Calculated properties

When BaAg2HfSeS3 (P1) is calculated with HSE06 (remark: doubtful: it includes the strain energy of another functional's geometry), the energy of mixing from BaAg2HfSe4 and BaAg2HfS4 in the I222 structure is 2.197 meV/atom.
When PdPbF6 (R-3) is calculated with PBEsol, the lowest optical phonon at the zone centre (negative if imaginary) is 87.45 cm⁻¹, the mean electronic relative permittivity is 3.939 and the long-wavelength refractive index (mean over directions) is 1.985.
We ran r2SCAN+D3(BJ) on Co3RhO8 (R-3m) (remark: doubtful) and found that its density of states within about 0.4 eV of the Fermi level is 0.647 states/eV per atom, its spin polarisation near the Fermi level is -28.01 %, its highest zone-centre vibration of the computed cell is 604.7 cm⁻¹, its largest spin moment on one atom is 0.721 μB and its energy of mixing from CoO2 and RhO2 in the R-3m structure is 17.93 meV/atom.
When ScCuS2 (P3m1) is calculated with PBEsol, the volume is 17.5 Å³/atom. In the lab, it shows a volume of 18.40 Å³/atom (diffraction).
When cubic Pt4AlGa3Ge4 (P-43m) is calculated with HSE06, the bulk modulus is 133 GPa.
When orthorhombic HfSn2 (Cmcm) (-1.5% biaxial strain in the (001) plane) is calculated with PBEsol, the calculated band gap is 0.00 eV.
When Lu6TeO12 (R-3) (on the lattice of Y6TeO12) is calculated with HSEsol, the calculated smallest direct gap is 4.687 eV.
When monoclinic Sn2TeSe4S2 (C2) is calculated with HSE06+D3(BJ), the volume is 24.2 Å³/atom.
We ran PBEsol on hexagonal PdCu2Sn2 (P-6m2) and found that its formation energy is -0.14 eV/atom.
When MoRu2Ni (P4/mmm) is calculated with HSE03, the density of states within about 0.2 eV of the Fermi level is 0.450 states/eV per atom and the mean Fermi velocity is 6.396 10⁵ m/s.
We ran HSE06 on CaP2 (P21/m) (remark: doubtful: it relaxed to a cell whose proportions differ from the given one's by over 8%; without LO-TO splitting) and found that its highest zone-center phonon frequency is 467 cm-1.
When BaMgB2O5 (C2) (-1% biaxial strain in the (100) plane) is calculated with HSE06+BSE, the binding energy of the lowest direct exciton is 0.891 eV, the energy of the lowest bright exciton is 5.548 eV and the refractive index at 589 nm with excitons is 1.750.
When ScAlN2 (P3m1) (at 7.5 GPa) is calculated with r2SCAN, the lowest optical phonon at the zone centre (negative if imaginary) is 215.2 cm⁻¹, the mean lattice thermal conductivity at 300 K is 80.07 W/(m K), the lattice thermal conductivity across the c axis at 300 K is 86.56 W/(m K), the lattice thermal conductivity along the c axis at 300 K is 67.07 W/(m K) and the mean lattice thermal conductivity at 300 K with a single isotope of each element is 80.11 W/(m K).
We ran LDA on Sr2ZnTe2F2 (P-4m2) and found that its formation energy is -2.53 eV/atom.
When orthorhombic HfTaNbC2 (Imm2) is calculated with PBEsol, the volume is 13.5 Å³/atom.
When trigonal TaHfMoS6 (P3m1) (on the lattice of TaTiMoS6) is calculated with rVV10 (remark: without LO-TO splitting), the highest zone-center phonon frequency is 421 cm-1.
We ran GW (G0W0@HSE06) on ZnAl2SiO6 (R3) and found that its calculated smallest direct gap is 8.118 eV.
When rhombohedral MgZn4Se2Te3 (R3m) (+1% uniaxial strain along [1-100]) is calculated with HSE06, the calculated smallest direct gap is 1.529 eV, the energy relative to the unstrained cell is 0.524 meV/atom and the uniaxial stress, positive in tension is 0.613 GPa.
We ran PBEsol on tetragonal Ca3Zn2Ga (P4/mmm) (+0.5% biaxial strain in the (100) plane) and found that its lowest optical phonon at the zone centre (negative if imaginary) is 84.69 cm⁻¹.
We ran HSE06 on tetragonal LiBaScAs2 (I-4m2) and found that its calculated smallest direct gap is 1.557 eV and its hole mass (harmonic mean over directions) is 0.555 m_e.
We ran PBEsol on TaZrCGe (P-6m2) and found that its formation energy is -0.75 eV/atom.
When monoclinic K2S2O5 (P2_1/m) is calculated with BLYP (remark: doubtful: it includes the strain energy of another functional's geometry), the formation energy is -1.58 eV/atom. Experiment gives it a formation enthalpy of -1.767 eV/atom (298 K).
We ran PET-OMat-S (machine-learned potential) on hexagonal NbIrIn (P-62m) and found that its lowest optical phonon at the zone centre (negative if imaginary) is 67.32 cm⁻¹.
When tetragonal Hf3ScPd2Au6 (I4mm) is calculated with PET-OMat-S (machine-learned potential), the shear modulus (Hill average) is 54.67 GPa, the Young's modulus (Hill average) is 146.0 GPa, the highest zone-centre vibration of the computed cell is 228.2 cm⁻¹, the energy of mixing from Sc2PdAu3 and Hf2PdAu3 in the P4mm structure is 0.034 meV/atom, the Poisson's ratio (Hill average) is 0.335 and the longitudinal speed of sound in a polycrystal is 3.836 km/s.